- KEuPSe<sub>4</sub> (P2<sub>1</sub>/m, no. 11): rev-vdW-DF2 lattice constant a 6.790 Å, lattice constant b 6.877 Å, lattice constant c 8.947 Å, cell angle β 107.88 degrees; vs experiment: a = 6.847, b = 6.952, c = 9.044 Å (crystal structure refinement, on the paper's own axes)
- FeGa<sub>3</sub> (P4<sub>2</sub>/mnm, no. 136): r2SCAN energy of formation -0.1 eV/atom; vs experiment: formation enthalpy = -99.2 kJ/mol (powder, 298 K, direct synthesis calorimetry)
- B2 RuGa (Pm-3m, no. 221): HSE06+D3 lattice constant a 2.957 Å; vs experiment: a = 3.01 Å (diffraction)
- Mg<sub>2</sub>Si (Fm-3m, no. 225): PBE highest phonon at Γ with LO-TO splitting 335 cm⁻¹, LO phonon at Γ 335 cm⁻¹; vs experiment: zone-centre LO phonon = 350 cm⁻¹ (300 K, free-carrier Drude term subtracted, dispersive Fourier reflection spectroscopy)